First-principles data

DFT (PBEsol) gives InAl3B2N6 (space group Cm) a volume of 12 A^3/atom.
GW (G0W0 from LDA) gives LiBeP (space group P4/nmm) ((001) plane strained biaxially by +1.5%, remaining dimensions unchanged) a computed energy gap of 2.1 eV.
DFT-LDA predicts that Lu$_{2}$GaScO$_{6}$ (space group P$\bar{6}$m2) (uniaxial strain ∥ [1$\bar{1}$00]: +1.5%) has a unit-cell edge length c of 11.72 Å, a mass density of 7.637 g/cm³, an average nearest-neighbor distance ⟨d$_{NN}$⟩ of 2.012 Å, a distance from gallium to the closest atom in its first coordination shell of 1.868 Å, a maximum first-shell bond length around gallium of 2.011 Å and an average transverse strain of -0.512 %.
r2SCAN meta-GGA predicts that SrInVO$_{4}$ (space group I4mm) (under 2.5 GPa pressure) (remark: doubtful: the cells may be in different spin or electronic states, so their differences needn't come from the stated change) has a volumetric change of -2.257 %.
DFT (PBEsol) gives NaCu$_{7}$O$_{4}$ (space group P2/m) a formation energy of -0.5 eV per atom.
r2SCAN meta-GGA predicts that HfTi$_{2}$Ta$_{3}$N$_{6}$ (space group Pmm2) (uniaxial strain ∥ [001]: +1.5%) has a computed energy gap of 0.0 eV.
DFT (PBEsol) predicts that Sn$_{5}$Ge$_{11}$ (space group P3m1) (under 2 GPa pressure) has a volume of 26 A^3/atom.
PET-OMat-S (machine-learned potential) predicts that In$_{2}$Al$_{2}$As$_{3}$P (space group Amm2) has a volume of 26 A^3/atom.
r2SCAN meta-GGA gives GaAlSb2 (space group P3m1) (remark: without LO-TO splitting) an ω$_{max}$(Γ) of 320 cm^-1.
PW91 gives PbZrO$_{3}$ (space group P4mm) ((001) in-plane biaxial strain of -2%) a hole conductivity effective mass (directional harmonic mean) of 0.542 mₑ.
PBE+D3(BJ) gives GaB$_{3}$N$_{2}$P$_{2}$ (space group Cm) a volume of 12 A^3/atom.
DFT (PBEsol) predicts that WMoN$_{2}$ (space group P$\bar{3}$m1) ((0001) in-plane biaxial strain of -0.5%) has a volume of 10 A^3/atom.
PET-OMAD-S (machine-learned potential) predicts that TiHfCN (space group R3m) (+1.5% shear deformation between [1$\bar{1}$00] and [0001]) has an E$_{strain}$ of 1.490 meV/atom and a stress in shear of 2.939 GPa.
optB88-vdW gives Lu$_{2}$Pb$_{2}$O$_{7}$ (space group C2/m) a conduction-band effective mass of 0.31 mₑ.
MACE-MPA-0 (machine-learned potential) predicts that Li$_{2}$TaSbO$_{6}$ (space group R3) (remark: without LO-TO splitting) has an ω$_{max}$(Γ) of 805 cm^-1.
DFT (PBE) predicts that SnGeO$_{4}$ (space group Pmn2$_{1}$) ((010) in-plane biaxial strain of -1%) has a computed energy gap of 0.8 eV.
MACE-MPA-0 (machine-learned potential) predicts that antiperovskite Cr$_{3}$PtN ((111) in-plane biaxial strain of +2.4%) has an E$_{strain}$ of 10.51 meV/atom and a mean in-plane stress σ$_{∥}$ (positive = tensile) of 5.973 GPa.
HSE06 hybrid DFT predicts that a sheet of InSe (+4% uniaxial strain along a shortest lattice vector, other dimensions held) has a computed minimum direct energy gap of 2.584 eV.
PBE0@PBE predicts that SiZrO4 (space group I-4m2) (-1.2% biaxial strain in the (001) plane) has a computed minimum direct energy gap of 5.894 eV.
PW91 gives NbSiC2 (space group Pm) (+3.6% biaxial strain in the (001) plane) (remark: doubtful: the average over energy may be far from the value at the Fermi level itself, and can even change the other way) a DOS near E$_{F}$ (about ±0.4 eV) of 0.340 states/eV per atom.
MACE-MPA-0+D3(BJ) (machine-learned potential) predicts that SnSi$_{5}$C$_{6}$ (space group P3m1) (+2.4% axial strain along [0001] at fixed cross-section) has an E$_{strain}$ of 8.999 meV/atom and an axial stress under uniaxial loading (tensile positive) of 10.45 GPa.
PET-OMAD-S (machine-learned potential) predicts that Ca2Cd3Si (space group R-3m) has a bulk modulus B$_{0}$ of 51 GPa.
DFT-LDA gives Ru$_{3}$Ni (space group Immm) a DOS near E$_{F}$ (about ±0.2 eV) of 1.117 states/eV per atom and an average electron speed at the Fermi level of 3.463 10⁵ m/s.
DFT (PBEsol) gives K3Cl2I (space group P-6m2) (at 2 GPa) a conduction-band effective mass of 0.41 mₑ.
DFT (PBEsol) gives a two-dimensional structure of InGaTe$_{2}$ a computed energy gap of 1.3 eV.
DFT (PBEsol) predicts that BaCaZrTiO6 (space group F-43m) (remark: without LO-TO splitting) has an ω$_{max}$(Γ) of 823 cm^-1.
DFT (PBEsol) predicts that TiCo$_{2}$Cu (space group P3m1) has a magnetic moment per atom of 0.7 μB per atom.
PET-OMat-S (machine-learned potential) predicts that KMgSb (space group P4/nmm) (-2% biaxial strain in the (001) plane) has a volume of 32 A^3/atom. In the lab, unstrained KMgSb (P4/nmm) shows a volume of 31.65 Å³/atom (diffraction).
GFN1-xTB (tight binding) gives Sn$_{5}$Si$_{3}$ (space group P3m1) ((0001) in-plane biaxial strain of -1.5%) an E$_{strain}$ of 3.233 meV/atom and a mean in-plane stress σ$_{∥}$ (positive = tensile) of -1.112 GPa.
rev-vdW-DF2 gives trigonal GeSb$_{4}$Te$_{7}$ (+1% axial strain along [0001] at fixed cross-section) an average nearest-neighbor distance ⟨d$_{NN}$⟩ of 3.036 Å, a distance from antimony to the closest atom in its first coordination shell of 3.026 Å and a maximum first-shell bond length around antimony of 3.202 Å.
r2SCAN meta-GGA predicts that GaAlN2 (space group C2/m) (remark: without LO-TO splitting) has an ω$_{max}$(Γ) of 751 cm^-1.
DFT (PBE) gives In5P3As2 (space group I-4m2) (remark: doubtful) a single-crystal elastic constant C44 of 35.94 GPa, a VRH Poisson's ratio of 0.279, a Vickers hardness predicted by an empirical model of 4.158 GPa, a polycrystalline longitudinal sound velocity of 4.282 km/s, a transverse wave speed c$_{T}$ in a polycrystalline solid of 2.371 km/s and a θ$_{D}$ from elastic constants of 259.9 K.